* AlB₅N₆ in P-6m2, #187: DFT-LDA calculated energy gap 2.53 eV
* tin gallium selenide SnGa₄Se₇ in Pc, #7: vdW-DF-C09 calculated energy gap 1.71 eV; vs observed: band gap = 2.55 eV
* ZrS2, sheet, -0.75% biaxial strain in its plane: HSEsol IP 7.02 eV
* nickel lead phosphide NiPb₃P₄ in I-42m, #121: DFT (PBE) unit-cell parameter a 5.925 Å, c-axis length 11.91 Å, crystal density 6.387 g/cc, average nearest-neighbor distance 2.387 Å, shortest Pb nearest-neighbour distance 2.713 Å, longest Pb bond length in the first coordination shell 2.741 Å
* α-CsPbI₃ in Pm-3m, #221: DFT (PBE) calculated lowest direct band-gap energy E_dir 1.437 eV
* TiNiZn₂ intermetallic in Fm-3m, #225: DFT (PBE) formation enthalpy -0.22 eV atom⁻¹
* MnGa2O4 in Fd-3m: r2SCAN meta-GGA calculated gap between occupied and unoccupied bands at the sampled k-points (may overestimate the band gap, reported as 0 below 0.1 eV) 1.58 eV
* GeSiN₂O in P2₁, #4, +0.75% biaxial strain parallel to (100): DFT (PBE) unit-cell parameter a 5.396 Å, lattice parameter b 5.066 Å, c-axis length 5.469 Å, crystal density 3.602 g/cc, average nearest-neighbor distance 1.710 Å, shortest Si nearest-neighbour distance 1.641 Å
* potassium magnesium arsenide KMgAs in P4/nmm, #129, +3% biaxial strain parallel to (100): DFT (PBE) strain energy 8.570 meV atom⁻¹, average in-plane stress (tensile positive) 1.565 GPa
* Na₂SeO₃ in P321, #150, +1.5% biaxial strain parallel to (0001): DFT (PBEsol) hole effective mass m_h* harmonically averaged over directions 6.512 m_e, strain energy 1.742 meV atom⁻¹, average in-plane stress (tensile positive) 1.488 GPa
* Al2BAs3 in P3m1: DFT (PBEsol) calculated energy gap 0.38 eV
* tin tungsten oxide SnWO₅ in I4mm, #107: vdW-DF (remark: doubtful) hole effective mass m_h* harmonically averaged over directions 1.704 m_e
* 4H-SnS2 in P63mc: GW (G0W0 from LDA) calculated energy gap 1.90 eV; vs observed: band gap = 2.22 eV (4-layer polytype, optical absorption)
* tin silicide Sn₃Si₇ in R3m, #160: MACE-MPA-0 (machine-learned potential) average volume per atom 24.7 A^3/atom
* lutetium iron oxide LuFeO₃ in P6₃cm, #185, uniaxially strained by -1.6% along [0001]: CHGNet 0.3.0 (machine-learned potential) strain energy 1.848 meV atom⁻¹, uniaxial stress σ (positive in tension) -2.822 GPa
* MoCd6 in Fm-3m: vdW-DF largest on-site spin moment 0.115 μB